Simulation summary

HSE06 predicts that Zn3Te2Se (space group Cc) has a calculated electronic band gap of 2.2 eV.
HSE06 predicts that CaHf(CN2)3 (space group R3c) has a cell volume per atom of 15 Å³/atom.
r2SCAN predicts that the (010) surface of LaTaO4 (space group C2/c) (against: SiC) has a semi-local DFT ionization potential (IP) of 7.17 eV and a semilocal electron affinity χ = E_vac − EC of 2.57 eV.
r2SCAN gives Ca2TiSiO6 (space group P21/c) a bulk modulus of 216 GPa. Experiment gives Ca2TiSiO6 (Fm-3m) a bulk modulus of 185 GPa (in situ X-ray diffraction equation of state).
HSE06 gives In2GaAlO6 (space group P-1) a calculated minimum direct energy gap of 3.93 eV and a calculated band gap with SOC of 3.83 eV.
r2SCAN+rVV10 predicts that KLaCu2Sb2S6 (space group Pmn21) has a ΔEf of -0.9 eV per atom.
G0W0 with the Bethe-Salpeter equation (from r2SCAN) gives ZnBe8(SeO5)(SeO4)8 (space group P1) a calculated optical band gap (G0W0-BSE) of 4.08 eV and a calculated electron–hole binding energy counted in the optical gap E_opt of 2.41 eV.
r2SCAN gives BaGdB3C3 (space group Cmce) a mean specific surface energy of the Wulff polyhedron of 0.66 J/m2, a percentage of total facet area from the dominant form in the equilibrium morphology of 61 %, a flatness of the crystal's equilibrium form of 3.91, a crystal elongation from the Wulff construction of 1.01, a Wulff crystal sphericity of 0.69 and a formation energy of a 5-nanometer particle of -0.336 eV per atom.